Computed values

## β-SnF2 in P212121, -1% uniaxial strain along [100]
rev-vdW-DF2 results
mean atomic volume: 17 Å³/atom
experiment: unstrained SnF2 (P212121): volume = 18.11 Å³/atom (diffraction)

## MnCdSSe in R3m, #160, +1% (0001) biaxial strain
PBEsol results
mean atomic volume: 19 Å³/atom

## Bi2TeI in R-3m, #166, -0.75% (0001) biaxial strain
PBE+D3(BJ) results
mean atomic volume: 36 Å³/atom

## ScAlN2 in R-3m, +2% biaxial strain in the (0001) plane
CHGNet 0.3.0+D3(BJ) (machine-learned potential) results
mean atomic volume: 10 Å³/atom

## SnSi5C6 in P3m1, #156, 3 GPa
PBE results
mean atomic volume: 11 Å³/atom

## Cd4SeTe3 in R3m, #160
PBEsol results
mean atomic volume: 33 Å³/atom

## MgZn4O5 in C2/m, +0.75% uniaxial strain along [001]
PET-OMAD-S (machine-learned potential) results
mean atomic volume: 10 Å³/atom

## CuAu-ordered AlInAs2 in P-4m2
PBE results
mean atomic volume: 26 Å³/atom

## GaBNSb in R3m, #160, 3 GPa
PBEsol results
mean atomic volume: 15 Å³/atom

## 4H-silicon carbide in P63mc, #186, +1% (0001) biaxial strain
LDA results
mean atomic volume: 10 Å³/atom
experiment: unstrained SiC (R3m): volume = 10.33 Å³/atom (diffraction)

## TiNb3O8 in Cmmm, #65, uniaxial strain ε = -4.5% along [010]
PBE results
mean atomic volume: 11 Å³/atom

## hexagonal boron nitride
LDA results
mean atomic volume: 9 Å³/atom
experiment: volume = 9.04 Å³/atom (diffraction)

## rutile-type magnesium fluoride
PBE results
mean atomic volume: 11 Å³/atom
experiment: volume = 10.73 Å³/atom (diffraction)

## ZnMgO2 in Pmc21, #26
LDA results
mean atomic volume: 12 Å³/atom

## vacancy-ordered double perovskite cesium tellurium chloride in Fm-3m, #225
MACE-MPA-0 (machine-learned potential) results
mean atomic volume: 36 Å³/atom
experiment: volume = 31.65 Å³/atom (diffraction)

## SnTe2 (tin ditelluride) in P-3m1, #164
PBE+D3(BJ) results
mean atomic volume: 30 Å³/atom

## Nb2ZrN3 in P4/mmm, #123
r2SCAN results
mean atomic volume: 11 Å³/atom

## chalcopyrite LiInSe2 in I-42d
PBEsol results
mean atomic volume: 26 Å³/atom

## CsPbClI2 in Pmmm
PBEsol results
mean atomic volume: 42 Å³/atom

## cubic elpasolite VKRb2F6
CHGNet 0.3.0 (machine-learned potential) results
mean atomic volume: 19 Å³/atom
experiment: volume = 17.36 Å³/atom (diffraction)

## MoReO6 in P4/mmm, #123
CHGNet 0.3.0 (machine-learned potential) results
mean atomic volume: 14 Å³/atom

## FeBaC2O6 in R-3c, #167
PBE+U results
mean atomic volume: 13 Å³/atom

## Hf5CO4 in R-3m, #166
PBEsol results
mean atomic volume: 12 Å³/atom

## HfSiO4 (hafnium silicate) in I41md, #109, 5 GPa
LDA results
mean atomic volume: 10 Å³/atom
experiment: HfSiO4 (I41/amd) at ambient pressure: volume = 10.73 Å³/atom (diffraction)